First-principles data

CaPdAs (space group P-6m2) (no spin) was studied in r2SCAN, where its shear modulus equals 32 GPa and its E-modulus equals 83 GPa.

laurionite-type Sr(OH)I was studied in r2SCAN+rVV10, where its magnetic moment equals 0.00 μ_B/atom.

Within r2SCAN, K2V2Br5F (space group No. 4) is found to have a volume per atom of 28.4 A^3/atom.

Within r2SCAN, Sc4MgAl8 (space group R3m) is found to have a volume per atom of 18.5 A^3/atom.

rhombohedral Al4C3 (space group R-3m) was studied in PBE, where its shear modulus equals 112.2 GPa and its E-modulus equals 273 GPa.

Within r2SCAN+rVV10, Na(H2SO4)(HSO4) (space group P1) is found to have a volume per atom of 11.3 A^3/atom.

Within HSEsol, CsSnCl3 (space group No. 160) is found to have a computed band gap Eg of 2.34 eV. Experiment gives CsSnCl3 (cubic perovskite, Pm-3m) a band gap of 2.83 eV (powder, 300 K, UV-visible diffuse reflectance).

LaRh (space group No. 63) was studied in r2SCAN, where its volumetric mass density equals 8.50 g/cc, its atomization energy per atom equals 5.45 eV atom⁻¹ and its N(EF) equals 0.34 per eV per atom.